La2CoO4 in P42/ncm by hybrid DFT (HSE06) -> net moment 0.00 μB/atom
strontium lanthanum copper sulfide (SrLaCuS3) in No. 62 by hybrid DFT (HSE06) -> computed band gap 2.39 eV; vs expt.: SrLaCuS3 (alloy, Pnma): band gap 1.86 eV (diffuse reflectance)